Simulation summary

- ordered Si0.5Ge0.5 (P3m1, No. 156), biaxially strained by -1% in the (10-10) plane: PET-MAD-S 1.6 (machine-learned potential) mean atomic volume 21.1 A^3/atom
- AlB5As6 (Amm2, No. 38): LDA mean atomic volume 18.6 A^3/atom
- Pd3Nb2Se8 (Pbam, No. 55), biaxially strained by -3.6% in the (010) plane: PBE mean atomic volume 23.1 A^3/atom
- TaCuAl (Cmmm, No. 65): PBEsol mean atomic volume 14.6 A^3/atom
- ordered Ge0.125Si0.875 (P-43m, No. 215), biaxially strained by -1.5% in the (001) plane: GFN1-xTB (tight binding) mean atomic volume 21.9 A^3/atom
- GaAl2 (P-3m1, No. 164): PBEsol mean atomic volume 16.5 A^3/atom
- CsZn4As3 (P4/mmm): r²SCAN mean atomic volume 23.3 A^3/atom; vs experimental value: volume = 23.08 Å³/atom (200 K, diffraction)
- rutile WO2: PBE mean atomic volume 11.3 A^3/atom; vs experimental value: WO2 (P21/c): volume = 11.09 Å³/atom (diffraction)
- cubic SrTiO3: LDA mean atomic volume 11.5 A^3/atom; vs experimental value: volume = 11.91 Å³/atom (diffraction)
- Bi5Sb3 (R3m), -0.8% uniaxial strain along [11-20]: r²SCAN mean atomic volume 34.9 A^3/atom
- Fe (I4/mmm, No. 139): LDA (remark: doubtful) mean atomic volume 9.6 A^3/atom; vs experimental value: Fe (Im-3m): volume = 11.64 Å³/atom (10 K, diffraction)
- BAl2PAs2 (Imm2, No. 44): PBE+D3(BJ) mean atomic volume 18.6 A^3/atom
- RhCuAl2 (P2/m, No. 10): MACE-MPA-0 (machine-learned potential) mean atomic volume 13.8 A^3/atom
- hcp Cd (P63/mmc), -3% biaxial strain in the (0001) plane: PBEsol (remark: doubtful: the k-mesh, or the interpolation on it, may be too coarse) mean atomic volume 19.9 A^3/atom; vs experimental value: unstrained Cd (P63/mmc): volume = 21.59 Å³/atom (diffraction)
- ilmenite NiTiO3, biaxially strained by +2.4% in the (0001) plane: PET-OMat-S (machine-learned potential) mean atomic volume 10.7 A^3/atom; vs experimental value: unstrained NiTiO3 (R-3): volume = 10.11 Å³/atom (diffraction)
- ordered Ga0.25Al0.75S (I-42m, No. 121): PBEsol mean atomic volume 19.7 A^3/atom
- GeSnO3 (Amm2), at 5 GPa: AM05 mean atomic volume 13.2 A^3/atom
- rock-salt ZrC: LDA mean atomic volume 12.4 A^3/atom; vs experimental value: volume = 12.98 Å³/atom (298 K, diffraction)
- BaMgGe (F-43m, No. 216): r²SCAN mean atomic volume 33.1 A^3/atom; vs experimental value: BaMgGe (P4/nmm): volume = 28.42 Å³/atom (diffraction)
- ordered Zr0.5Ti0.5N (P2/m, No. 10), -1.2% uniaxial strain parallel to [001]: MACE-MPA-0 (machine-learned potential) mean atomic volume 10.9 A^3/atom
- SrRuO3 (I4/mcm, No. 140), +1.2% uniaxial strain parallel to [100]: SevenNet-0 (machine-learned potential) mean atomic volume 12.6 A^3/atom; vs experimental value: unstrained SrRuO3 (Pnma): volume = 12.08 Å³/atom (diffraction)
- Al2Ir (P4/mmm): PBE mean atomic volume 17.3 A^3/atom
- TaSi4C5 (R3m): PBE mean atomic volume 11.3 A^3/atom
- willemite-II Si3N4 (I-43d, No. 220), biaxially strained by +3% in the (001) plane: GFN1-xTB (tight binding) mean atomic volume 10.7 A^3/atom; vs experimental value: unstrained Si3N4 (P63/m): volume = 10.40 Å³/atom (295 K, diffraction)